MnP-type ruthenium arsenide, -1% uniaxial strain along [001] / PBEsol / density of states within about 0.2 eV of the Fermi level 0.677 states/eV per atom / energy relative to the unstrained cell 0.595 meV/atom / uniaxial stress, positive in tension -1.324 GPa
AuAgHg2 (Pmm2) / MACE-MPA-0 (machine-learned potential) / energy of formation 0.08 eV/atom
ScTi6Nb (P-6m2) / LDA / computed band gap 0.00 eV
ordered In0.625Ga0.375N (P-4) / PBE / lattice constant a 4.872 Å / lattice constant c 9.659 Å / density 6.484 g/cm³ / mean distance to the nearest neighbour 2.045 Å / shortest distance from In to its first shell of neighbours 2.164 Å / longest distance from In to its first shell of neighbours 2.188 Å
In4Ga4SSe7 (Pm) / r2SCAN+D3(BJ) / computed smallest direct gap 0.895 eV
Na2LiS3 (Amm2) / PBE / hole mass (harmonic mean over directions) 0.893 m_e
Ta2VO6 (P42/mnm), spins ferromagnetic / LDA (VWN) / largest spin moment on one atom 1.896 μB
ZrTa2W3C6 (Cm) / PET-OMat-S (machine-learned potential) / lowest optical phonon at the zone centre (negative if imaginary) 57.81 cm⁻¹
MoReTe4 (Cm) / LDA (remark: doubtful: it includes the strain energy of another functional's geometry) / energy of formation -0.08 eV/atom
Au4CuIn2Sn (Pmm2), at 4 GPa / PET-OMat-S (machine-learned potential) / volume 19.6 Å³/atom
LiBe2Ge2 (P4/nmm) / PET-MAD-S 1.6 (machine-learned potential) / lowest optical phonon at the zone centre (negative if imaginary) 72.93 cm⁻¹
MnNiCl2I2 (Cm), +0.8% uniaxial strain along [001] / rev-vdW-DF2 / computed band gap 0.00 eV
In2AlN3 (Imm2), -3.6% uniaxial strain along [001] / PBE / lowest optical phonon at the zone centre (negative if imaginary) 110.1 cm⁻¹
Cu2O (Pn-3m), +2.4% biaxial strain in the (111) plane / rigid-ion Morse (force field) / energy relative to the unstrained cell 5.320 meV/atom / mean in-plane stress, positive in tension 2.974 GPa
HgSn2ZnS4 (P4/nmm) / r2SCAN (remark: doubtful) / density of states within about 0.4 eV of the Fermi level 0.190 states/eV per atom
willemite-II silicon nitride, -2% uniaxial strain along [111] / GFN1-xTB (tight binding) / volume 10.3 Å³/atom; vs lab value: unstrained Si3N4 (P63/m): volume 10.40 Å³/atom (295 K, diffraction)
MnFe2PtGe2 (P3m1) / MACE-MPA-0 (machine-learned potential) / elastic constant C44 20.54 GPa
CoSi (cobalt monosilicide) (P63/mmc) / rSCAN / density of states within about 0.2 eV of the Fermi level 0.468 states/eV per atom / mean Fermi velocity 5.771 10⁵ m/s
Ti4Pt3NiGe4 (R3m) / r2SCAN / volume 16.9 Å³/atom
Fe3B2O6 (Pnnm) / PBE+U / lattice constant a 4.629 Å / lattice constant b 5.619 Å / lattice constant c 8.682 Å
ordered Sn0.5Si0.5O2 (Cmmm) / PBEsol+U / hole mass (harmonic mean over directions) 1.401 m_e
Ti3SnS8, sheet / PBE / mean in-plane Young's modulus of the sheet 61.09 N/m
BaNi2GeIn (I4mm) / r2SCAN / density of states within about 0.2 eV of the Fermi level 0.542 states/eV per atom
LaYLu2O6 (Pm) / r2SCAN / lattice constant a 5.861 Å / lattice constant b 3.642 Å / lattice constant c 6.524 Å / density 8.036 g/cm³ / mean distance to the nearest neighbour 2.241 Å / β of the conventional cell 91.06 °
SnS (Imm2), +2.4% biaxial strain in the (010) plane, other dimensions held / rev-vdW-DF2 / mean distance to the nearest neighbour 2.758 Å / shortest distance from S to its first shell of neighbours 2.758 Å / longest distance from S to its first shell of neighbours 3.152 Å
La2O3 (lanthanum oxide) (P6/mmm), started as P-62m / PBE / lowest optical phonon at the zone centre (negative if imaginary) 61.77 cm⁻¹ / mean electronic relative permittivity 3.676; vs lab value: La2O3 (P-3m1): electronic permittivity 4 (from refractive index squared)
CuPbF6 (P-1) / r2SCAN / net moment 0.12 μB/atom
ZrSSe, 2D slab, +2% biaxial strain in its plane / PBEsol (remark: doubtful) / ionization energy 5.89 eV
LaYPt4Si4 (Cmmm) / r2SCAN / density of states within about 0.2 eV of the Fermi level 0.338 states/eV per atom
LaPd2Ge2 (I4/mmm) / SevenNet-l3i5 (machine-learned potential) / volume 19.9 Å³/atom
GeSb2SeTe3, 2D slab / PBE+D2 (remark: doubtful) / electron affinity 3.92 eV
ordered Si0.5Ge0.5C (P-6m2), -2.25% biaxial strain in the (10-10) plane / LDA / volume 13.7 Å³/atom